Computed values

When Co (cobalt metal) in Fm-3m is calculated with GGA-PBE, the Debye characteristic temperature from elastic data is 508.6 K. Experimentally, it has a Debye temperature of 410 K (cubic).
When InAl3AsSb3 in Cm is calculated with SCAN, the conduction-band effective mass is 0.10 m_0.
We ran PBE+U on LiGdGeO4 in Pnma and found that its heat of formation is -2.86 eV/atom.
When WVC2 in Pmm2 (+2% biaxial strain in the (001) plane) is calculated with optB88-vdW, the N(E) within ~0.2 eV of E_F is 0.768 states/eV per atom, the average electron speed at the Fermi level is 2.928 10⁵ m/s, the strain energy is 16.64 meV/atom and the mean in-plane stress σ_∥ (positive = tensile) is 12.99 GPa.
When ZrSi5Ge6 in Cm is calculated with HSE, the theoretical minimum direct energy gap is 0.599 eV.
When Ge5Si in P3m1 (under biaxial strain of +0.75% in the (11-20) plane) is calculated with Tersoff (force field) (remark: without LO-TO splitting), the maximum zone-center phonon frequency (no LO-TO splitting) is 420 cm⁻¹.
We ran r2SCAN+D3(BJ) on ordered Sn0.1Ge0.9 in Imm2 (remark: doubtful) and found that its N(E) within ~0.2 eV of E_F is 0.008 states/eV per atom.
We ran GGA-PBE on Sr2Ge2As3Cl3 in Cm and found that its volume per atom is 28.0 A^3/atom.
We ran PBE0@PBE on CdZn3S3Se in P3m1 (under biaxial strain of +4.5% in the (0001) plane) and found that its theoretical band gap E_g is 3.07 eV.
When CaCu5-type LaNi5 in P6/mmm (+1% biaxial strain in the (0001) plane) is calculated with GGA-PBEsol, the lattice constant a is 4.963 Å, the c lattice constant is 3.889 Å, the density ρ is 8.653 g/cm^3, the mean NN distance is 2.490 Å, the minimum first-shell distance around La is 2.866 Å and the longest La–neighbour distance in the first coordination sphere is 3.153 Å. As measured, unstrained LaNi5 (CaCu5 type, P6/mmm) has a = 5.016, c = 3.982 Å and a density of 8.27 g/cm³ (calculated from unit cell).
When rhombohedral diantimony triselenide is calculated with vdW-DF2, the volume per atom is 32.0 A^3/atom. In the lab, Sb2Se3 (Pnma) shows a volume of 27.09 Å³/atom (diffraction).
When Y3In2Al3N8 in Cm (under biaxial strain of -1.6% in the (001) plane) is calculated with GGA-PBEsol, the lattice constant a is 20.70 Å, the unit cell dimension b is 3.153 Å, the c lattice constant is 5.673 Å, the density ρ is 6.218 g/cm^3, the mean NN distance is 2.157 Å and the minimum first-shell distance around N is 2.079 Å.
When Mg6Sb3As in R-3m is calculated with r²SCAN, the lattice constant a is 9.061 Å, the c lattice constant is 11.57 Å, the density ρ is 3.549 g/cm^3, the mean NN distance is 2.735 Å, the minimum first-shell distance around As is 2.693 Å and the longest As–neighbour distance in the first coordination sphere is 2.693 Å.
We ran GGA-PBE on Hf2V in P-3m1 (+2% equibiaxial strain in (0001), other strain components zero) and found that its mean NN distance is 2.822 Å, its minimum first-shell distance around Hf is 2.866 Å and its longest Hf–neighbour distance in the first coordination sphere is 3.218 Å.
When LiTlCl3 in Fm-3m is calculated with GGA-PBEsol, the volume per atom is 32.3 A^3/atom.
We ran HSE06@PBE on CdBiS2Cl in Pnma (-3% equibiaxial strain in (100), other strain components zero) and found that its theoretical minimum direct energy gap is 3.075 eV.